DFT results

According to HSE, the (100) surface of TiWCu in P4/nmm (4.7 Å film) has a calculated E_gap of 0.00 eV. According to HSE, the (100) surface of TiPdNiAu in No. 119 (7.7-Å-thick slab) has a calculated E_gap of 0.00 eV. At the r²SCAN level, Pd10InHgSe2 in No. 139 shows a calculated E_gap of 0.00 eV. According to DFT-LDA, SrPtSi in No. 129 has a calculated E_gap of 0.00 eV. At the BEEF-vdW level, Li2In4Bi2Se3S in C2 shows a calculated E_gap of 0.00 eV. Measurements on Zr2Co (I4/mcm) find a band gap of 0 eV (a metal, no gap). At the GGA-PBEsol level, Zr2Co in No. 140 shows a calculated E_gap of 0.00 eV. At the PBE0 level, Li2AlGaTe2Se2 in No. 1 shows a calculated E_gap of 3.66 eV. According to GGA-PBEsol, a (001) thin film of CdHfF6 (approximately 8 Å thick, with H on the outermost F sites) has a calculated E_gap of 2.51 eV. Measurements on RuGe (P213) find a band gap of 0.15 eV (B20 cubic, ceramic, electrical resistivity). According to r²SCAN, B20 RuGe in P213 has a calculated E_gap of 0.18 eV. At the HSE level, MgGdAg in No. 189 (remark: not the ground state) shows a calculated E_gap of 0.00 eV. At the HSE12 level, the (110) surface of CoSn4 in No. 142 (4.3-Å-thick slab) shows a calculated E_gap of 0.00 eV. According to HSE, the (10-10) surface of ZrPtSi in No. 189 (15.1-Å-thick slab) has a calculated E_gap of 0.00 eV. According to DFT-LDA, the (010) surface of Au7Ag5 in No. 12 (4.3-Å-thick slab) has a calculated E_gap of 0.00 eV. According to HISS, ZrNbMo2Cr4C4 in No. 107 has a calculated E_gap of 0.00 eV. According to r2SCAN+D3(BJ)-ATM+SOC, W2P3 in No. 12 has a calculated E_gap of 0.00 eV. At the PBE0 level, Cs4BaCaCl4IBr3 in No. 38 shows a calculated E_gap of 5.88 eV. At the r²SCAN level, the (11-20) surface of YTlGeBr6 in P312 (7.2 Å film) shows a calculated E_gap of 3.79 eV. According to r²SCAN, the (110) surface of ScZrRuAg in No. 99 (4.5-Å-thick slab) has a calculated E_gap of 0.00 eV. According to GGA-PBEsol, the (110) surface of Ta3VW4 in No. 123 (9.0-Å-thick slab) has a calculated E_gap of 0.00 eV. At the DD-r2SCANH level, Ga2SiTe in I-42d shows a calculated E_gap of 1.40 eV. At the HSE06+D3(BJ) level, a sheet of HfZr2S3Se3 in Cm (2 layers) shows a calculated E_gap of 1.39 eV. According to GGA-PBEsol, AgBi2Se3Cl in No. 11 has a calculated E_gap of 0.34 eV. At the r²SCAN level, the (101) surface of RhPd4Zn5 in No. 123 (11.9-Å-thick slab) shows a calculated E_gap of 0.00 eV. According to r²SCAN, the (110) surface of NbPd2 in No. 139 (9.4-Å-thick slab) has a calculated E_gap of 0.00 eV. According to GGA-PBEsol, Th4Cu3AgAs4O4 in No. 121 has a calculated E_gap of 0.00 eV. According to r²SCAN, Zr4Ag3Pd5Sn4 in No. 215 has a calculated E_gap of 0.00 eV. According to HSE, ScAsO3 in No. 160 has a calculated E_gap of 5.69 eV. As measured, NiMn (L1_0, P4/mmm) has a band gap of 0 eV (a metal, no gap). According to DFT-LDA, CuAu-I-type NiMn has a calculated E_gap of 0.00 eV. According to GGA-PBEsol, the (111) surface of Mn8N in No. 225 (16.5-Å-thick slab) (remark: doubtful) has a calculated E_gap of 0.00 eV. At the DD-r2SCANH level, HgIn2PbBr4 in C2/m shows a calculated E_gap of 2.01 eV. At the HISS+SOC level, the (110) surface of ordered InSe0.5S0.5 in No. 31 (7.6-Å-thick slab) shows a calculated E_gap of 1.67 eV. At the OFR2 level, CaCoC in No. 129 shows a calculated E_gap of 0.00 eV.